Simulation summary

When monoclinic ZnNa2GeO4(010) (No. 12) (7.6 Å thick layer) is calculated with DFT (PBE), the calculated band-gap energy is 1.33 eV. Measurements on PtRb2I6 (Fm-3m) find an optical gap of 1.33 eV (powder). When vacancy-ordered double perovskite PtRb2I6 is calculated with DFT (PBEsol), the calculated band-gap energy is 0.20 eV. We ran DFT (PBEsol) on orthorhombic Li4C2PN3 (No. 38) and found that its calculated band-gap energy is 2.10 eV. We ran HSE06@PBE on RbK5Cl6 (C2/m) and found that its calculated band-gap energy is 6.54 eV. When tetragonal YSiGeTaO8 (No. 119) is calculated with HSE06@PBE, the calculated band-gap energy is 5.35 eV. When trigonal GaInAsSb(11-20) (No. 156) (6.5 Å thick layer) is calculated with PW91, the calculated band-gap energy is 0.48 eV. When the (11-20) surface of Hg2SSe (P3m1) (8.5 Å film) is calculated with DFT (PBEsol), the calculated band-gap energy is 0.89 eV. When monoclinic NbAlO4(100) (17.4 Å thick layer) is calculated with HSE06@PBE, the calculated band-gap energy is 5.21 eV. We ran r2SCAN meta-GGA on K4AgAuBi2 (C2/m) and found that its calculated band-gap energy is 1.16 eV. We ran r2SCAN+D3(BJ) on a two-dimensional crystal of orthorhombic Ta2PdSe5 (No. 63) (layer count 2) and found that its calculated band-gap energy is 0.00 eV. We ran SCAN on a sheet of MnBiSbTe4 (R3m) (1 layer) and found that its calculated band-gap energy is 0.59 eV. When a (11-20) surface slab of AgAu (~9 Å slab cut parallel to the {110} planes of the cubic parent structure) is calculated with DFT-LDA, the calculated band-gap energy is 0.00 eV.